Calculated properties

According to CHGNet 0.3.0 (machine-learned potential), Ag (C2/m, No. 12) has a volume of 18.0 Å³/atom. Experimentally, Ag (Fm-3m) has a volume of 16.87 Å³/atom (diffraction).

According to PBE+D3(BJ), AuTeI (P2₁/c, No. 14) (-1.5% (010) biaxial strain) has a lattice constant a of 6.937 Å, a lattice constant b of 7.683 Å, a lattice constant c of 7.310 Å, a density of 7.991 g/cm³, a mean distance to the nearest neighbour of 2.676 Å and a shortest distance from Te to its first shell of neighbours of 2.663 Å. Measurements on AuTeI (P21/c) find a = 7.313, b = 7.624, c = 7.255 Å (crystal structure determination, on the paper's own axes).

According to MACE-MPA-0 (machine-learned potential), epsilon-Ti2N (P42/mnm) (+3% uniaxial strain along [100]) has a volume of 12.5 Å³/atom. As measured, unstrained Ti2N (P42/mnm) has a volume of 12.37 Å³/atom (diffraction).

According to PET-OMat-S (machine-learned potential), Mn₃CoNi₄ intermetallic (Cmmm, No. 65) (+1.6% (001) biaxial strain) has a volume of 12.0 Å³/atom.